Simulation summary

* Au4Cd in R-3m: RPBE average volume per atom 19.3 Å^3/atom
* C15 HfNi2 in No. 227: GGA-PBEsol (remark: without LO-TO splitting) ω_max(Γ) 360 1/cm
* Hf2Cr3Ru in No. 194: GGA-PBE magnetic moment 0.00 μ_B/atom
* Mg2STe in P3m1, +2% biaxial strain in the (11-20) plane: GGA-PBEsol strain energy 4.104 meV atom⁻¹, mean in-plane stress σ_∥ (positive = tensile) 1.308 GPa
* MoGeSi in No. 99: GGA-PBEsol ΔH_f -0.41 eV per atom
* HfSTe, sheet, +1% biaxial strain in its plane: WC lowest Γ-point phonon frequency excluding acoustic modes (imaginary reported as negative) 90.41 1/cm
* CrN in P-6m2, +2.4% biaxial strain in the (11-20) plane: AM05 N(E) within ~0.2 eV of E_F 0.668 states/eV per atom, average v_F 3.424 10⁵ m/s, strain energy 25.71 meV atom⁻¹, mean in-plane stress σ_∥ (positive = tensile) 21.42 GPa
* Fe2CoNi in No. 123: PET-OMat-S (machine-learned potential) elastic modulus C11 130.2 GPa, elastic modulus C12 151.7 GPa, elastic modulus C13 102.5 GPa, elastic modulus C33 218.8 GPa, elastic modulus C44 101.0 GPa
* tetragonal SrRuO3 in No. 140, ε_biax = +0.5% in the (001) plane: MACE-MPA-0 (machine-learned potential) average volume per atom 12.6 Å^3/atom [experiment: unstrained SrRuO3 (Pnma): volume 12.08 Å³/atom (diffraction)]
* VHf2NbC4 in No. 47, ε_biax = -1% in the (001) plane: MACE-MPA-0 (machine-learned potential) strain energy 4.175 meV atom⁻¹, mean in-plane stress σ_∥ (positive = tensile) -5.926 GPa
* B2AlP2As in No. 156, uniaxial strain ∥ [0001]: -1.2%: GGA-PBE cell parameter a 3.492 Å, cell length c 8.669 Å, mass density 3.365 g/cm3, ⟨d_NN⟩ 2.035 Å, shortest P–neighbor distance in the first coordination shell 1.947 Å, distance from P to its farthest first-shell neighbor 2.104 Å
* Hf4ZrTiSi2O16 in No. 115: PET-OMat-S (machine-learned potential) G_H 33.65 GPa, Young's modulus (Voigt–Reuss–Hill average) 95.48 GPa, elastic modulus C11 346.9 GPa, elastic modulus C12 95.77 GPa, elastic modulus C13 136.8 GPa, elastic modulus C33 332.3 GPa